compound & space group & system & functional & V/N [Å3/atom] & observed \\
\hline
antiperovskite Ca$_{3}$SbN & - & - & SevenNet-l3i5 (machine-learned potential) & 23.2 & volume 22.87 Å³/atom (diffraction) \\
ScAg$_{2}$ & No. 139 & uniaxial strain ε = +1% along [110] & DFT-PBE & 19.1 & - \\
W$_{3}$Mo & No. 10 & - & DFT-PBEsol & 15.6 & - \\
K$_{2}$SnGeCl$_{6}$ & No. 123 & P = 8 GPa & PET-OMAD-S (machine-learned potential) & 24.8 & - \\
Pt & No. 225 & - & revPBE & 15.8 & volume 15.09 Å³/atom (diffraction) \\
HfSnO$_{4}$ & No. 30 & - & PW91 & 12.5 & - \\
HgTe & No. 221 & - & DFT-PBE & 27.6 & HgTe (F-43m): volume 33.70 Å³/atom (diffraction) \\
Mg3Al2N4 & C2/c & +2.4% uniaxial strain along [100] & DFT-PBE & 11.2 & - \\
skutterudite LaOs$_{4}$Sb$_{12}$ & - & P = 6 GPa & DFT (r2SCAN) & 23.0 & - \\
HfSiC$_{2}$ & No. 160 & - & PET-OMat-S (machine-learned potential) & 13.3 & - \\
Pb$_{4}$SnSe$_{5}$ & No. 139 & under biaxial strain of +1.2% in the (001) plane & GFN1-xTB (tight binding) & 25.8 & - \\
defect chalcopyrite HgGa$_{2}$Se$_{4}$ & No. 82 & - & PET-MAD-S 1.6 (machine-learned potential) & 26.2 & - \\
calcite-type InBO$_{3}$ & - & - & DFT (LDA) & 10.3 & volume 10.36 Å³/atom (296 K, diffraction) \\
Cd$_{2}$SSe & No. 8 & - & DFT-PBE & 27.8 & - \\
LaMnZn$_{2}$ & No. 123 & ferromagnetic & DFT-PBEsol & 18.3 & - \\
CuMnO$_{2}$ & No. 2 & - & DFT-PBE & 11.8 & CuMnO2 (C2/m): volume 11.38 Å³/atom (diffraction) \\